DFT results

C (carbon) (space group No. 148) by r²SCAN -> calculated smallest direct gap 5.017 eV; vs expt.: C (diamond, Fd-3m): smallest direct gap 7.12 eV (single crystal, 133 K, reflectance)
KLaSn2O6 (space group I-42m) by PBE (remark: doubtful: it includes the strain energy of another functional's geometry) -> formation energy -2.02 eV/atom
La2WO6 (space group No. 121), (001) in-plane biaxial strain of +2% by PBE -> energy relative to the unstrained cell 4.860 meV/atom, mean in-plane stress, positive in tension 2.246 GPa
In3Al2NP4 (space group R3m) by GFN1-xTB (tight binding) -> shear modulus (Hill average) 26.68 GPa, Young's modulus (Hill average) 70.93 GPa, elastic constant C11 111.9 GPa, elastic constant C12 52.23 GPa, elastic constant C13 44.28 GPa, elastic constant C33 118.8 GPa
rock-salt strontium sulfide (space group No. 225), +1% uniaxial strain parallel to [001] by HSE03 -> calculated band gap 3.24 eV; vs expt.: unstrained SrS (Fm-3m): band gap 4.1 eV (298 K)
ordered Na0.5Li0.5VO3 (space group No. 15) by r²SCAN -> largest spin moment on one atom 0.000 μB
CeRhHg2In3 (space group P-4m2) by PBE -> net magnetic moment 0.09 μB/atom
h-boron nitride, under an applied pressure of 1 GPa by HSE06@PBE -> calculated smallest direct gap 4.711 eV; vs expt.: BN (hexagonal (layered), P63/mmc): smallest direct gap 6.42 eV (film, 300 K, photocurrent excitation spectroscopy)